Simulation summary

Within MACE-MPA-0+D3(BJ) (machine-learned potential), ZrOHI (R-3m) is found to have a frequency of the lowest Γ-point optical mode (negative values denote imaginary frequencies) of 48.53 cm^-1.
Mo5Pt (Cmmm) was studied in PET-OMat-S (machine-learned potential), where its frequency of the lowest Γ-point optical mode (negative values denote imaginary frequencies) equals 49.08 cm^-1.
Within r2SCAN, AgGaTe2O8 (C2/m) is found to have a cell volume per atom of 14.2 A^3/atom.
Within r2SCAN, Ag2Al2STeSe2 (C2) (remark: without LO-TO splitting) is found to have a highest phonon wavenumber at q = 0 (without LO–TO splitting) of 412 cm^-1.
LiScIrSb (F-43m) was studied in HSEsol, where its calculated Eg^dir equals 1.472 eV.
In the lab, unstrained Ti (hcp, P63/mmc) shows an electron–phonon coupling constant of 0.38. Within r2SCAN, α-Ti (P63/mmc) (+1.5% equibiaxial strain in (10-10), other strain components zero) is found to have an e-ph coupling constant of 0.557 and an electronic MFP λe (T = 300 K) of 2.785 nm.
Within r2SCAN, rock salt InN (Fm-3m) ((110)-plane biaxial strain: -0.8%) is found to have an E(ε) − E(0) of 1.986 meV atom⁻¹ and an average of the two in-plane principal stresses (tension taken as positive) of -3.189 GPa.
Ag2Ge2Si2As5P (P1) was studied in optB86b-vdW (remark: doubtful: it includes the strain energy of another functional's geometry), where its formation energy per atom equals 0.06 eV atom⁻¹.
Within PBEsol, Na3La3S3Te2Se (Cm) is found to have a static k value of 15.0.
perovskite Ti3AlC ((001)-plane biaxial strain: -1.2%) was studied in mBEEF, where its D(E) averaged from about 0.2 eV below to about 0.2 eV above EF equals 0.558 states/eV per atom, its E(ε) − E(0) equals 5.327 meV atom⁻¹ and its average of the two in-plane principal stresses (tension taken as positive) equals -4.804 GPa.
Within rVV10, L12 FeCu3 (remark: not the ground state) is found to have a cell volume per atom of 12.3 A^3/atom.
Within r2SCAN+SOC, Ti4HfC4 (I4/m) is found to have a calculated energy gap of 0.00 eV.
Measurements on unstrained TiGe2 (Fddd) find a volume of 15.97 Å³/atom (diffraction). C54 TiGe2 (Fddd) (+2% biaxial strain in the (100) plane) was studied in LDA, where its cell volume per atom equals 15.7 A^3/atom.
Within r2SCAN, Al3P2As (P-4m2) (at 1 gigapascals) is found to have a volumetric strain of -1.129 %.
W2RuNi (Pmm2) (uniaxial strain ∥ [001]: +1%) was studied in HSE06, where its frequency of the lowest Γ-point optical mode (negative values denote imaginary frequencies) equals 46.76 cm^-1.
Measurements on unstrained Cu2ZnGeSe4 (I-42m) find a volume of 21.73 Å³/atom (diffraction). stannite Cu2ZnGeSe4 (I-42m) (+2% biaxial strain in the (001) plane) was studied in LDA, where its cell volume per atom equals 21.0 A^3/atom.
Within LDA, PbZnSSe (P63mc) (at 2 GPa) is found to have a frequency of the lowest Γ-point optical mode (negative values denote imaginary frequencies) of 20.94 cm^-1.
Within r2SCAN, MgBeZn4Se2Te4 (Cm) is found to have a ρ of 5.101 g/cm3, a mean nearest-neighbour (NN) spacing of 2.465 Å, a lattice parameter a of 7.237 Å, a b lattice parameter of 12.63 Å, a c lattice constant of 7.236 Å and an interaxial angle β in the conventional cell of 108.6 degrees.
InAl3SbAs3 (Pm) was studied in r2SCAN (remark: without LO-TO splitting), where its highest phonon wavenumber at q = 0 (without LO–TO splitting) equals 354 cm^-1.
Within PET-MAD-S 1.6 (machine-learned potential), AgZr4InC2 (P-6m2) is found to have a formation energy per atom of -0.71 eV atom⁻¹.
Within PET-MAD-S 1.6 (machine-learned potential), Zr2InB2 (Cmmm) (remark: doubtful: it relaxed to a cell whose proportions differ from the given one's by over 8%) is found to have a bulk modulus of 108 GPa.
Cd4Br3Cl5 (Pm) was studied in rVV10, where its GH equals 10.23 GPa, its Hill-averaged Young's modulus equals 26.80 GPa, its frequency of the highest optical mode at Γ in the computed cell equals 218.2 cm^-1, its excess enthalpy over a mechanical mixture of R-3m CdBr2 and R-3m CdCl2 equals 3.232 meV atom⁻¹ and its Poisson's ratio νH in the Hill approximation equals 0.310.
Within vdW-DF-cx, MgCd2SeSTe (Cm) (remark: doubtful: it includes the strain energy of another functional's geometry) is found to have an excess enthalpy over a mechanical mixture of Imm2 MgCd2S2Te and Imm2 MgCd2Se2Te of 1.096 meV atom⁻¹.
Within HSE12, ordered CdS0.5Se0.5 (P-4m2) is found to have a cell volume per atom of 27.0 A^3/atom.
SnReS4 (Cm) was studied in rVV10 (remark: without LO-TO splitting), where its highest phonon wavenumber at q = 0 (without LO–TO splitting) equals 377 cm^-1.
TaAgNi2 (I4/mmm) was studied in MACE-MPA-0 (machine-learned potential), where its elastic constant C44 equals 116.1 GPa, its Poisson's ratio νH in the Hill approximation equals 0.344, its longitudinal wave speed cL in a polycrystal equals 4.835 km/s, its isotropic aggregate VS equals 2.361 km/s and its elastic Debye temperature θD equals 325.8 K.
HfSnO4 (P21/m) was studied in PBEsol (remark: without LO-TO splitting), where its highest phonon wavenumber at q = 0 (without LO–TO splitting) equals 680 cm^-1.
KNa2SbO4 (I-42m) (at the lattice parameters of RbNa2SbO4) was studied in r2SCAN (remark: without LO-TO splitting), where its highest phonon wavenumber at q = 0 (without LO–TO splitting) equals 709 cm^-1.
Within r2SCAN, ZrTiNbAu (P4mm) (remark: doubtful) is found to have a mean magnitude of the group velocity on the Fermi surface of 3.546 10⁵ m/s.
Pb3Zn3Te5Se (Cm) was studied in r2SCAN+rVV10, where its formation energy per atom equals -0.35 eV atom⁻¹.
Within r2SCAN, BaAgI3 (C2/m) is found to have a directional harmonic mean hole mass ⟨1/mh*⟩⁻¹ of 0.700 m₀.
Within LDA, CaCuAs (P63/mmc) is found to have a cell volume per atom of 18.7 A^3/atom.